First-principles data

Compound	Space group	System	Functional	Remark	Result	experimental value
ferric arsenate	C222$_{1}$	-	r²SCAN+U	-	formation enthalpy -1.5 eV per atom	FeAsO4 (P21/c): formation enthalpy -899 kJ/mol, or -1.553 eV/atom (298.15 K, calorimetry)
ThPtInGe$_{2}$(2 1 1)	I4mm	-	r²SCAN+rVV10	-	surface energy per unit area 0.9 J/m²	-
strontium aluminum niobate	R$\bar{3}$m	-	r2SCAN	-	ρ$_{calc}$ 5.45 g/cm3; formation energy ΔE$_{cp}$ relative to the most competing phases 33 meV per atom; cohesive energy per atom 6.33 eV per atom	-
TlScSe$_{2}$	P6$_{3}$/mmc	-	HSE06+D3	-	total magnetic moment per atom 0.0 Bohr magnetons per atom	-
Cu$_{2}$O:Na (N_Na = 10^18 cm⁻³, T$_{growth}$ = 880 °C, anion share = 0.5)	-	-	VASP (PBEsol with hybrid band edges)	-	thermal ionisation energy of the acceptor 0.145 eV; common logarithm of the compensating charge per cubic centimetre 19.06	-
AcPdGaSi$_{2}$	I4mm	-	the learned potential PET-MAD, at its own relaxed structure and not DFT's	-	volume V after geometry optimisation with a machine-learned force field 19.98 Å^3/atom; formation energy from a machine learning potential at its own optimized geometries -0.622 eV per atom; energy relative to competing phases from a machine-learning potential at its own optimized geometries 39 meV per atom	-
Sc2Pt2Hg	P4mm	(001) surface	r²SCAN+rVV10	-	surface energy per unit area 0.6 J/m²	-
ZrNbSe4	P2/m	-	optB86b-vdW	-	energy cost of exfoliation per unit area (ΔE$_{exf}$) 27.5 meV/Å²	-
YCu2	P6/mmm	-	PBE	-	formation enthalpy -0.3 eV per atom	-
YSiBr	P4/nmm	-	r2SCAN	-	cell volume per atom 24 Å^3/atom	-
GaP containing 5×10¹⁶ magnesium atoms/cm³ at a strain of +0.6%	-	-	effective-mass theory with HSE06 parameters and dopant level	-	E$_{b}$ 43.5 meV; RMS radius 2.55 nm	-
L12 scandium trialuminide	-	hydrogen interstitial defect	r2SCAN	-	binding energy of an extra hydrogen atom to the host lattice -0.73 eV; volume occupied by a single inserted H atom 4.1 Å3; ΔM$_{tot}$ of the cell on adding one H atom 0.00 Bohr magnetons	-
Lu$_{2}$HfO$_{4}$I$_{2}$	I4/mmm	-	HSE06	-	calculated smallest valence-to-conduction band separation at the same k-point 4.66 eV	-
Si: the Si(001) surface with 1 Ge, 4 O and 1 H added, and 1 Si removed, structure e1574b	-	-	r2SCAN	-	energy referenced to the starting point -5.79 eV	-
sodium-doped ZnO with a dopant concentration of 10^18.6 cm⁻³, annealed at 750 °C after growth at 800 °C, an anion share of 1 and a hydrogen partial pressure of 10^−1 bar	-	-	VASP (PBEsol with hybrid band edges)	hydrogen from H2 or its compound with the anion, whichever gives it the lower chemical potential	thermal ionisation energy of the acceptor 0.579 eV	-
LaTi$_{2}$Rh	Cmcm	-	r2SCAN	-	ρ$_{calc}$ 6.51 g/cm3; formation energy ΔE$_{cp}$ relative to the most competing phases 60 meV per atom; cohesive energy per atom 5.12 eV per atom; DOS at E$_{F}$ 0.74 per eV per atom	-
zinc hexafluorostannate	R$\bar{3}$	-	PBE0	-	calculated bandgap 7.1 eV	-
GaP:Be (N_Be = 10^17 cm⁻³, T$_{growth}$ = 850 °C, anion share = 0.3)	-	-	HSE (33% exact exchange) defect energies in mass action	an upper limit	common logarithm of the compensating charge per cubic centimetre 12	-
ThGa$_{2}$	P4/nmm	-	PBE	-	total magnetic moment per atom 0.0 Bohr magnetons per atom	-
Ca$_{2}$TiO$_{4}$	P2$_{1}$/c	-	the study of doping limits (r²SCAN, against HSE06's band edges)	-	lowest Fermi level attainable by p-type doping, referenced to the VBM 1.46 eV; E$_{C}$ − E$_{F}$ at the n-type doping limit -0.95 eV	-
WIr$_{2}$	Immm	-	r2SCAN	-	ρ$_{calc}$ 21.43 g/cm3; cohesive energy per atom 7.64 eV per atom; DOS at E$_{F}$ 0.704 per eV per atom	-
ScTiN$_{2}$	R$\bar{3}$m	-	r2SCAN	-	ρ$_{calc}$ 4.87 g/cm3; formation energy ΔE$_{cp}$ relative to the most competing phases -1 meV per atom; cohesive energy per atom 6.64 eV per atom	-
P in Al6Ga30N36	-	-	HSE06 multiphonon capture (equal parabolas, linear coupling) plus radiative capture	-	log₁₀ of the hole capture constant c$_{p}$ -5.77 cm³/s	-
NdNiRuAsP	P4/nmm	-	r2SCAN	4f moments left out	total magnetic moment per atom 0.0 Bohr magnetons per atom	-
Ba2ThC6	C2/m	-	r²SCAN+rVV10	-	total magnetic moment per atom 0.0 Bohr magnetons per atom	-
LaPdAs(10$\bar{1}$3)	P6$_{3}$/mmc	-	r²SCAN+rVV10	-	surface energy per unit area 1.4 J/m²	-
BaPdAl	Cmcm	-	r2SCAN	-	total magnetic moment per atom 0.0 Bohr magnetons per atom	-
Zr$_{2}$AsP$_{3}$	P4/nmm	-	r2SCAN	-	formation enthalpy -1.0 eV per atom	-
ZnAc$_{2}$O$_{4}$	I4/mmm	-	HSE06	-	calculated bandgap 1.8 eV	-
Ge:Ga (100 nm, [Ga] = 4×10²⁰ cm⁻³) on Ge:Sb ([Sb] = 1×10¹⁶ cm⁻³) after a 780 °C/0.055 s anneal	-	-	VASP (r²SCAN) with the Fermi model	-	active surface doping concentration 39.8 10¹⁹ cm⁻³	-
+1.2%-strained Pt(111) with a subsurface Pd monolayer	-	-	RPBE	-	normalized first moment of the d-projected DOS -1.98 eV; minimum exchange energy with the second layer -0.01 eV	-
CeB2C	R-3m	-	r²SCAN+rVV10	-	ρ$_{calc}$ 6.10 g/cm3; formation energy ΔE$_{cp}$ relative to the most competing phases -39 meV per atom; cohesive energy per atom 6.77 eV per atom; DOS at E$_{F}$ 0.51 per eV per atom	-